DFT-r2SCAN gives LaCo in P63/mmc (-0.5% biaxial strain in the (0001) plane) (remark: doubtful) a magnetic moment of 0.3 μ_B/atom.
TM predicts that Ni3Zn in I4/mmm, no. 139 (constrained to the NbNi3 lattice) has a density of electronic states g(E) within roughly 0.2 eV on either side of the Fermi level of 1.103 states/eV per atom, an average Fermi velocity of 2.277 10⁵ m/s, a spin polarization around the Fermi energy of -64.28 % and a largest single-site spin moment (m_max) of 0.601 μ_B.
EAM (force field) predicts that Ni7Mo in P-6m2, no. 187 (under biaxial strain of -0.5% in the (0001) plane) has a ΔE vs. the undeformed cell of 0.699 meV/atom and a direction-averaged in-plane stress σip (positive for tension) of -1.957 GPa.
DFT-r2SCAN gives LaCe2In2 in Imm2 a calculated Eg of 0.0 eV.
DFT-PBEsol predicts that Sc3AlGaN5 in Imm2 has a hole conductivity effective mass (directional harmonic mean) of 0.423 m0, a Voigt–Reuss–Hill shear modulus of 141.0 GPa, a Young's modulus (Voigt–Reuss–Hill average) of 347.6 GPa, a νH of 0.232 and a longitudinal wave velocity of the polycrystalline aggregate of 9.158 km s⁻¹.
DFT-r2SCAN gives NiPt2Si3 in R3m, no. 160 a density of electronic states g(E) within roughly 0.2 eV on either side of the Fermi level of 0.369 states/eV per atom.
DFT-r2SCAN gives Zn2MoTi2Zr in Cmmm, no. 65 (under uniaxial strain of +1.5% in the [001] direction) a density of electronic states g(E) within roughly 0.2 eV on either side of the Fermi level of 0.861 states/eV per atom, a ΔE vs. the undeformed cell of 1.140 meV/atom and a σ_uniaxial (tensile > 0) of 1.379 GPa.
DFT-PBEsol gives CaAg2Br4 in C2/m, no. 12 a Voigt–Reuss–Hill shear modulus of 6.43 GPa, a Young's modulus (Voigt–Reuss–Hill average) of 17.59 GPa, a νH of 0.367, a longitudinal wave velocity of the polycrystalline aggregate of 2.543 km s⁻¹ and a S-wave velocity of the polycrystalline material of 1.166 km s⁻¹.
DFT-r2SCAN predicts that Cu3Pt in P4/nmm, no. 129 (under biaxial strain of +1.2% in the (001) plane) (remark: doubtful) has a ΔE vs. the undeformed cell of 0.871 meV/atom.
HSE06+D3 gives montroydite (HgO) in Pnma a calculated Eg of 2.6 eV. Experimentally, it has a band gap of 2.15 eV (300 K).
PET-OMAD-S (machine-learned potential) predicts that RuTiZrHfN4 in P2/m, no. 10 (under biaxial strain of +1.5% in the (001) plane) has a ΔE vs. the undeformed cell of 5.816 meV/atom and a direction-averaged in-plane stress σip (positive for tension) of 5.810 GPa.
DFT (LDA) predicts that AuPd4Fe in Pmmm, no. 47 (↑↓↑↓ spin order) has a magnetic moment of 0.0 μ_B/atom.
MACE-MPA-0 (machine-learned potential) predicts that Y3GaO in Pm-3m has a volume of 21 Å³/atom.
vdW-DF-cx predicts that Ta2B (ditantalum boride) in I4/mcm, no. 140 (under uniaxial strain of -1.5% in the [100] direction) has a density of electronic states g(E) within roughly 0.2 eV on either side of the Fermi level of 0.468 states/eV per atom.
DFT (LDA) gives C6H4S4 in P-1, no. 2 a hole conductivity effective mass (directional harmonic mean) of 2.592 m0.
PET-OMat-S (machine-learned potential) gives Pd3C in P6_322, no. 182 a volume of 13 Å³/atom.
DFT-r2SCAN predicts that Ti2NiTe4 in C2/m, no. 12 has a density of electronic states g(E) within roughly 0.2 eV on either side of the Fermi level of 0.525 states/eV per atom, a Voigt–Reuss–Hill shear modulus of 36.48 GPa, a Young's modulus (Voigt–Reuss–Hill average) of 92.17 GPa, a νH of 0.263, a longitudinal wave velocity of the polycrystalline aggregate of 4.068 km s⁻¹ and a S-wave velocity of the polycrystalline material of 2.307 km s⁻¹.
DFT-r2SCAN predicts that ordered Cd0.5Hg0.5Se in P-4m2, no. 115 has a volume of 29 Å³/atom.
HSE06+D3(BJ) predicts that C16H10O4S10 in P-1 has a calculated Eg of 1.4 eV.
DFT-r2SCAN predicts that Mg3Cd2Zn3O8 in Cm (at 6 GPa) has an effective mass of electrons of 0.28 m0.
DFT-r2SCAN gives ZnMgC in P-43m, no. 215 an effective mass of electrons of 0.61 m0.
MACE-MPA-0 (machine-learned potential) predicts that SnHfBa3O7 in I4mm, no. 107 has a Voigt–Reuss–Hill shear modulus of 63.93 GPa, a Young's modulus (Voigt–Reuss–Hill average) of 162.4 GPa, a stiffness matrix element C11 of 215.4 GPa, a stiffness matrix element C12 of 61.75 GPa, a stiffness matrix element C13 of 72.67 GPa and a stiffness matrix element C33 of 214.5 GPa.
DFT-HSE06 gives K3CrO4 (potassium hypochromate) in I-42m, no. 121 a calculated Eg of 2.3 eV.
PET-OMat-S (machine-learned potential) gives TaCo2 in Fd-3m a volume of 13 Å³/atom. Experimentally, it has a volume of 12.59 Å³/atom (diffraction).